DFT results

Formula; Symmetry; Case; Functional; Result; experiment
AgMgGaTe3; Cm, #8; -; a photodiode's simulation (drift-diffusion, with HSE06's gap and AMSET on r2SCAN's bands); "photodetector bandwidth 18.69 GHz; bandwidth × quantum efficiency 18.69 GHz; photocurrent density at saturation 1186.9 A/cm²; QE at 213 nm 100 %"; -
ordered Mg0.75Zn0.25O; Pm-3m, #221; -; HSE06; calculated direct gap Eg^dir 5.33 eV; -
LaMnSbO6; P312; -; r2SCAN; "largest atomic magnetic moment 2.52 Bohr magnetons; spontaneous magnetization 0.00 T; E(lowest non-FM order) − E(FM) -3 meV per magnetic atom"; -
perovskite CaRhO3; -; -; r2SCAN; "largest atomic magnetic moment 0.50 Bohr magnetons; spontaneous magnetization 0.21 T; magnitude of the spin polarisation of the Fermi-level density of states 100 %; E(lowest non-FM order) − E(FM) 28 meV per magnetic atom"; -
Ge3Sb4O12; I-43d, #220; -; HSE06; "calculated direct gap Eg^dir 4.82 eV; calculated E_gap with SO coupling 4.77 eV"; -
Sc2TeS2; Fddd; -; r2SCAN; E_f -1.91 eV atom⁻¹; -
dolomite-type SrSn(BO3)2; -; temperature: 300, mass of: Sr, mass: 40.1; Boltzmann equation in the hybrid HSE06, with Sr's mass set to 40.1; "wave-like tunneling fraction of κL at 300 K from the HSE06 Boltzmann transport equation with one element's atomic mass altered 3.23 %; proportion of heat-carrying phonon scattering due to 4-phonon interactions at 300 K (Peierls-Boltzmann equation, HSE06 hybrid functional, one element assigned a different mass) 6.5 %; κL-weighted median phonon MFP at 300 K (HSE06 BTE, one element's atomic mass modified) 37.0 nm; a-axis phonon thermal conductivity κph at T = 300 K from HSE06 Boltzmann transport with one element's mass artificially changed 9.92 W/mK; b-axis lattice thermal conductivity κ_lat at 300 K with mass substitution on one element (HSE06, phonon BTE) 9.92 W/mK; c-axis lattice thermal conductivity κl at T = 300 K from Boltzmann transport with the HSE06 hybrid functional and a modified mass for one element 5.16 W/mK"; -
ZnP; Pbca, #61; -; r2SCAN; atomic volume 17.2 Å³ per atom; -
CaSeO3; P2_1/c, #14; -; r2SCAN; "ρ_calc 3.91 g/cc; signed distance to the hull of all other phases (positive above) -84 meV per atom; cohesive energy of the solid 4.66 eV atom⁻¹"; -
SrIn2; P6_3/mmc, #194; -; r2SCAN; E_f -0.62 eV atom⁻¹; -
InP3O9; Cc, #9; -; r2SCAN; bulk modulus B 50 GPa; -
Hf2Zn; I4/mmm; -; r2SCAN; bulk modulus B 118 GPa; -
skutterudite Co2Ge3S3; -; -; a photodiode's simulation (drift-diffusion, with HSE06's gap and AMSET on r2SCAN's bands); photocurrent density at saturation 3409.5 A/cm²; -
Tl2Re3S6; C2/c, #15; -; r2SCAN+rVV10; "G-modulus 23 GPa; tensile modulus 61 GPa"; -
ZnGa2GeN4; Pmn2_1, #31; -; HSE06; calculated direct gap Eg^dir 3.27 eV; ZnGa2GeN4 (alloy, P63mc): band gap = 3.02 eV
Pd2AgGa; P4/mmm, #123; -; r2SCAN; magnetic moment 0.00 Bohr magnetons per atom; -
Sc4Ir2Pt; R-3m; -; r2SCAN; "ρ_calc 9.59 g/cc; signed distance to the hull of all other phases (positive above) 8 meV per atom; cohesive energy of the solid 6.22 eV atom⁻¹; DOS at the Fermi level 0.50 per eV per atom"; -
Sc3S4; I4/mmm, #139; -; a learned potential, harmonic, on a structure that the potential relaxed and DFT didn't; "lowest Γ-point optical phonon frequency from a machine-learned potential (negative if imaginary) 141 cm-1; ω_max(Γ) (MLIP, no LO-TO splitting) 339 cm-1; lowest phonon frequency at cell-doubling wavevectors from a machine-learning potential (negative if imaginary) 101 cm-1; largest imaginary phonon frequency from a machine-learning potential (given as negative, 0 if none) 0 cm-1; maximum phonon frequency (machine-learning potential) 356 cm-1; ⟨ωph⟩ (ML potential) 236 cm-1"; -
Cu2Ti3O8; C2/m, #12; -; r2SCAN+U, with HSE06's ε∞; total (electronic + ionic) dielectric constant 32.0; -
Ca2Pd2Cd; C2/c; (101) surface; r2SCAN; workfunction 3.30 eV; -
Cr2VO6; P4_2/mnm, #136; -; r2SCAN; magnetic moment 0.56 Bohr magnetons per atom; -
Ti3Ta2C4; P-3m1, #164; -; r2SCAN; bulk modulus B 260 GPa; -
K2SiAs2; Ibam, #72; -; r2SCAN+rVV10; atomic volume 29.0 Å³ per atom; -
Bi12SiO20; I23, #197; -; HSE06; calculated band-gap energy 3.58 eV; band gap = 3.25 eV (298 K)